| Compound | Symmetry | System | Functional | Remark | Result | experiment |
|---|---|---|---|---|---|---|
| CdBe₄S₄Te | R3m | - | PBE | - | formation energy -0.76 eV per atom | - |
| Co₂Ge | Pnma | - | PBE | doubtful | formation energy -0.10 eV per atom | - |
| CdP2SnS6 | R-3 | R-3 order with 100% unlike pairs | rev-vdW-DF2 | - | formation energy -0.45 eV per atom | - |
| hcp Ti | - | (0001) in-plane biaxial strain of -1.6% | SevenNet-0 (machine-learned potential) | - | volume 17.3 Å³ per atom | unstrained Ti (P63/mmc): volume 17.66 Å³/atom (diffraction) |
| Nb₄SbAsP₂ | Pc | - | PBEsol | - | volume 17.2 Å³ per atom | - |
| V₃TaNb₂C₆ | P6̄ | sheared by +3.6% between the [112̄0] and [11̄00] axes | MACE-MPA-0 (machine-learned potential) | - | energy relative to the unstrained cell 2.072 meV/atom; shear stress 1.574 GPa | - |
| BaSrZr₂O₆ | Amm2 | under uniaxial strain of +2.4% in the [001] direction, other dimensions fixed | AM05 | - | mean electron effective mass 0.55 electron masses | - |
| SbNb₂BiO₁₀ | Pm | - | PET-OMAD-S (machine-learned potential) | - | volume 14.1 Å³ per atom | - |
| Y₂Se₃ | Pnma | - | LDA | doubtful: the gap is so narrow that the bands may be inverted | hole mass (harmonic mean over directions) 0.450 m_e | - |
| Cu₂CdO₄ | I4₁/a | - | LDA | doubtful: the gap is so narrow that the bands may be inverted | hole mass (harmonic mean over directions) 2.832 m_e | - |
| VNiSi | F4̄3m | at the lattice parameters of TaNiSi | PBEsol | - | elastic constant C12 81.28 GPa; elastic constant C44 77.38 GPa; largest spin moment on one atom 0.801 μB; Poisson's ratio (Hill average) 0.263; longitudinal speed of sound in a polycrystal 6.174 km/s; transverse speed of sound in a polycrystal 3.501 km/s | - |
| CdI2-type SnSe₂ | - | sheared by +3.6% between the [11̄00] and [0001] axes | LDA | - | lowest optical phonon at the zone centre (negative if imaginary) 128.2 cm⁻¹ | - |
| HfTiCN | P3m1 | on the lattice of HfZrCN | PW91 | - | computed band gap 0.00 eV | - |
| Hg₃SeTe₂ | Imm2 | - | PBE | doubtful | shear modulus (Hill average) 13.02 GPa; Young's modulus (Hill average) 34.91 GPa; Poisson's ratio (Hill average) 0.341; longitudinal speed of sound in a polycrystal 2.688 km/s; transverse speed of sound in a polycrystal 1.322 km/s; elastic Debye temperature 135.4 K | - |
| Nd₂CuO₄ | I4/mmm | (001) in-plane biaxial strain of +0.75% | HSE06 | - | net magnetic moment 0.79 μB per atom | - |
| WMoGe₂Si₂ | P4mm | - | r²SCAN | - | formation energy -0.16 eV per atom | - |
| PbZrO2Se | P4/mmm | at 15 GPa | LDA | - | hole mass (harmonic mean over directions) 0.102 m_e | - |
| Ge3TiO8 | C2/m | - | PBEsol | without LO-TO splitting | highest zone-center phonon frequency 805 cm⁻¹ | - |
| rock-salt LaS | Fm-3m | - | MS2 | - | density of states within about 0.2 eV of the Fermi level 0.548 states/eV per atom; mean Fermi velocity 7.296 10⁵ m/s | - |
| LiPb2O6I | Fm-3m | -1.5% biaxial strain in the (111) plane | PBE | - | volume 12.9 Å³ per atom | - |
| MgIn₂SiO₆ | I4/m | - | r²SCAN | - | mean electron effective mass 0.26 electron masses | - |
| beta-Si₃N₄ | - | starting from the P63 structure | PBEsol | - | computed band gap 4.18 eV | Si3N4 (amorphous): band gap 5.0 eV (stoichiometric) |
| LaYLu2O6 | Pm | -1% uniaxial strain along [100] | PBE | - | hole mass (harmonic mean over directions) 1.141 m_e; energy relative to the unstrained cell 0.586 meV/atom; uniaxial stress, positive in tension -1.164 GPa | - |
| W₂MoVS₈ | Pmm2 | (010) biaxial strain, ε_∥ = -3%, ε_⊥ = 0 | PBE+D3(BJ) | - | mean distance to the nearest neighbour 2.360 Å; shortest distance from V to its first shell of neighbours 2.324 Å; longest distance from V to its first shell of neighbours 2.344 Å | - |